When Zn6SSe2Te3 (space group P3m1) is calculated with Stillinger-Weber (force field), the volume per atom is 25.2 Å³/atom. When orthorhombic GaAl$_{2}$N$_{3}$ (space group Imm2) (-1% biaxial strain in the (001) plane) is calculated with PET-MAD-S 1.6+D3(BJ) (machine-learned potential), the volume per atom is 10.5 Å³/atom. We ran vdW-DF-cx on cubic potassium gallium hydride (space group F$\bar{4}$3m) and found that its volume per atom is 16.2 Å³/atom. Experimentally, KGaH4 (Pnma) has a volume of 15.26 Å³/atom (diffraction). When NaYSe2 (space group R-3m) is calculated with DFT (PBEsol), the volume per atom is 24.9 Å³/atom. We ran DFT (PBEsol) on tetragonal AgCuHgSnTe$_{4}$ (space group I$\bar{4}$) (at 4 GPa) and found that its volume per atom is 29.0 Å³/atom. When rhombohedral Cd$_{4}$SSe$_{2}$Te (space group R3m) is calculated with DFT (r2SCAN), the volume per atom is 23.5 Å³/atom. We ran PET-OMAD-S (machine-learned potential) on cubic Cu$_{6}$Ga$_{2}$N (space group Fm$\bar{3}$m) and found that its volume per atom is 11.8 Å³/atom. We ran MS0 on trigonal PdTeSe (space group P3m1) and found that its volume per atom is 21.7 Å³/atom. We ran MS-B86bl on LiAlSe2 (space group I-42d) and found that its volume per atom is 24.0 Å³/atom. We ran MS1 on NbWNiAl3 (space group R3m) and found that its volume per atom is 14.1 Å³/atom. We ran PET-OMat-S (machine-learned potential) on monoclinic Pb$_{4}$AsI$_{5}$ (space group C2/m) and found that its volume per atom is 41.9 Å³/atom. When Co4AlInGaGe (space group Pmm2) is calculated with hybrid DFT (HSE06) (remark: doubtful), the volume per atom is 12.8 Å³/atom.